Simulation summary

B7N6P (R3m) / HSE06 / volume per atom 6.5 Å³/atom
wolframite-type zinc tungstate, under uniaxial strain of -2% in the [010] direction / HSE06+BSE / binding energy E_bind of the lowest momentum-direct exciton 0.431 eV / lowest bright exciton energy 4.147 eV / refractive index n at 589 nm with electron-hole interaction 2.340 [experiment: unstrained ZnWO4 (P2/c): refractive index = 2.2]
Hg2BeSe2Te (Imm2) / HSE06 / electron effective mass m* 0.08 m₀
BeCsP (P4/nmm) / WC (remark: doubtful: it includes the strain energy of another functional's geometry) / E_f -0.40 eV atom⁻¹
Pt3Hf5 (P-4m2), +3% axial strain along [001] at fixed cross-section / PBEsol / lowest zone-centre optic mode frequency (negative when imaginary) 58.71 cm⁻¹
SnMg2S3O (Cm) / r2SCAN+D3(BJ) / volume per atom 21.0 Å³/atom
InMoTaC (P-6m2) / PBEsol / C33 301.1 GPa / C44 107.8 GPa / Poisson's ratio from the Hill-averaged bulk and shear moduli 0.274 / polycrystalline longitudinal elastic wave velocity vl 5.300 km s⁻¹ / polycrystalline shear wave velocity 2.959 km s⁻¹ / Debye temperature (elastic) 398.9 K
ordered Cs0.5Na0.5MgAs0.75P0.25 (I4mm), pressurized to 8 GPa / r2SCAN (remark: without LO-TO splitting) / maximum zone-center phonon frequency (no LO-TO splitting) 398 cm⁻¹
Rb2SeCl4I2 (I4/m) / MACE-MPA-0 (machine-learned potential) / E_f -1.11 eV atom⁻¹
RbK3Na2As2 (P3m1), -3% uniaxial strain along [11-20] / PET-OMat-S (machine-learned potential) / volume per atom 34.3 Å³/atom
AlNiRuNb (P4mm) / PBEsol / Debye temperature (elastic) 391.3 K
luzonite-type In0.75Ga0.25As (P-43m) / LC-ωPBE / calculated Eg 4.65 eV [experiment: In0.75Ga0.25As (alloy, F-43m): band gap = 0.57 eV (12 K, band-to-band photoluminescence peak)]
AlB3P2As2 (P3m1), +1% biaxial strain in the (0001) plane / r2SCAN / electronic density of states near the Fermi level (within about 0.2 eV) 0.086 states/eV per atom / total energy per atom referenced to zero strain 2.406 meV/atom / average of the two in-plane principal stresses (tension taken as positive) 2.678 GPa
TiRh2Zn (Fm-3m) / revTPSS / volume per atom 13.6 Å³/atom
MgCdHg2S4 (I-42m) / LDA / E_f -0.66 eV atom⁻¹
SnAgZr (F-43m) / rev-vdW-DF2 / volume per atom 22.7 Å³/atom
ZrMg2S4 (C2/m) / r2SCAN / static relative permittivity 23.8
CuGe2As3 (Cm) / PET-OMat-S (machine-learned potential) / volume per atom 22.9 Å³/atom
Ag2HgPbS2Se2 (Fmm2) / optB88-vdW (remark: doubtful: it includes the strain energy of another functional's geometry) / E_f -0.14 eV atom⁻¹
ordered Mg0.5Zn0.5Ga2O4 (F-43m) / HSE06 / calculated Eg 4.68 eV [experiment: Mg0.5Zn0.5Ga2O4 (alloy, spinel, Fd-3m): optical gap = 4.75 eV (single crystal, optical absorption)]
Ag2Au3 (C2/m), ε_biax = -1.2% in the (001) plane / HSE06 / electronic density of states near the Fermi level (within about 0.2 eV) 0.217 states/eV per atom / total energy per atom referenced to zero strain 1.741 meV/atom / average of the two in-plane principal stresses (tension taken as positive) -1.627 GPa
SnSi2Ge3 (Cm), under biaxial strain of +2% in the (001) plane, other dimensions fixed / GFN1-xTB (tight binding) / lowest zone-centre optic mode frequency (negative when imaginary) 58.37 cm⁻¹
AlAg3La (Cm) / PBEsol / polycrystalline longitudinal elastic wave velocity vl 3.473 km s⁻¹ / polycrystalline shear wave velocity 1.360 km s⁻¹ / Debye temperature (elastic) 167.2 K
ScTi2InN (P4/mmm) / r2SCAN (remark: doubtful: the cell and its end members may not have kept one structure) / ΔE_mix vs. Pm-3m Ti3InN and Pm-3m Sc3InN 29.42 meV/atom